First-principles data

compound; space group; system; theory; remark; result; experiment
As₃RbZn₄; P4/mmm, tetragonal; -0.75% (001) biaxial strain; PBE0; -; theoretical E_g (direct) 1.337 eV; unstrained As3RbZn4 (P4/mmm): band gap 0.58 eV (polycrystal, Arrhenius fit of intrinsic resistivity above 595 K)
BiMnS3; C2/m; +2.25% biaxial strain in the (010) plane; r2SCANh; -; theoretical E_g 0.91 eV; -
YLuO3; P3m1; +1% biaxial strain in the (11-20) plane; HSE06@PBE; -; theoretical E_g (direct) 5.849 eV; -
BaO₂SV; Pmm2, orthorhombic; opposite spins on successive (100) layers; r2SCAN+rVV10; doubtful: it includes the strain energy of another functional's geometry; energy difference E − E_FM (reference initialized as FM) 72.24 meV per V atom; -
CN₃Zr₆; R3, rhombohedral; -; r²SCAN; -; mean atomic volume 14.7 Å3/atom; -
Br₃Cl₃Cs₂Pb₂; Cm, monoclinic; -; LDA; -; "shortest Cl–neighbor distance in the first coordination shell 2.762 Å; largest Cl–ligand distance in the first coordination shell 2.842 Å"; -
Al₂As₃Ga; P3m1, trigonal; -; HSE06@PBE; -; theoretical E_g 1.90 eV; -
cubic PbHfO3; Pm-3m; -; RPBE; doubtful; harmonic average of the effective mass of holes over crystal directions 1.753 m_e; -
ordered Hf₀.₂₅Zr₀.₇₅O₂; Amm2, orthorhombic; [100] axis strained by +1.5%, remaining dimensions unchanged; PBEsol; -; "energy relative to the unstrained structure 2.714 meV atom⁻¹; longitudinal stress in uniaxial tension (+) or compression (−) 5.580 GPa"; -
Co₆GeSi₅; Pmm2, orthorhombic; -1.5% strain applied along the [001] axis; PBE; -; "DOS within ~0.4 eV of E_F 0.627 states/eV per atom; spin polarization around the Fermi energy -7.43 %; largest local spin magnetic moment μ_spin 0.486 Bohr magnetons"; -
ordered CdSe₀.₅Te₀.₅; P3m1, trigonal; -; bond-order (force field); without LO-TO splitting; highest Γ-point phonon frequency 215 cm-1; -
ordered In₀.₇₅Ga₀.₂₅As; R3m, rhombohedral; lattice parameters set to In₃GaP₄ values; PBEsol; without LO-TO splitting; highest Γ-point phonon frequency 282 cm-1; -
C₂Ge₂Si₃Sn; Pmm2, orthorhombic; -; PET-MAD-S 1.6 (machine-learned potential); doubtful: it relaxed to a cell whose proportions differ from the given one's by over 8%; bulk modulus B 111 GPa; -
CdMnS₂; R3m, rhombohedral; -; PW91; "not the ground state; doubtful: it includes the strain energy of another functional's geometry"; enthalpy of formation -0.59 eV/atom; -
ordered AlTe₀.₅Se₀.₅; P6₃mc, hexagonal; -; rev-vdW-DF2; -; enthalpy of formation -0.53 eV/atom; -
Cs₂F₃I₃Pt; Fmm2, orthorhombic; -; PET-MAD-S 1.6 (machine-learned potential); without LO-TO splitting; highest Γ-point phonon frequency 536 cm-1; -
rock-salt CdTe; Fm3̄m, cubic; -; SCAN; doubtful; DOS within ~0.4 eV of E_F 0.312 states/eV per atom; -
ζ′-Au₅Sn; -; -; PBEsol; -; enthalpy of formation -0.06 eV/atom; formation enthalpy -34.8 kJ/mol (ζ′, hcp)
ordered ZnS₀.₅Te₀.₅; R3m, rhombohedral; -; LDA; -; bulk modulus B 66 GPa; -
HfPtRuSi₂; I4̄m2, tetragonal; -; PET-OMat-S (machine-learned potential); -; lowest optical-branch frequency at the BZ center (negative for an imaginary mode) 66.73 cm-1; -
CuAu-ordered GaAs₀.₅Sb₀.₅; -; -; PBE; -; "crystallographic density D_x 5.195 g cm⁻³; nearest-neighbor distance averaged over all atoms 2.566 Å; unit-cell edge length a 4.234 Å; c-axis length 5.992 Å; mean distance d_avg of the 4 nearest atoms from the As site 2.537 Å"; -
Pd4GeSi3; Pm; +2.4% biaxial strain in the (001) plane; PBE; -; "DOS within ~0.2 eV of E_F 0.247 states/eV per atom; energy relative to the unstrained structure 10.11 meV atom⁻¹; average in-plane normal stress (+ tensile, − compressive) 4.297 GPa"; -
Re₂SSe₂Te; -; nanosheet; PBE; doubtful; workfunction 3.90 eV; -
Mo3ReS8; Pmm2; +0.8% biaxial strain in the (010) plane; r2SCAN+D3(BJ); -; mean atomic volume 18.0 Å3/atom; -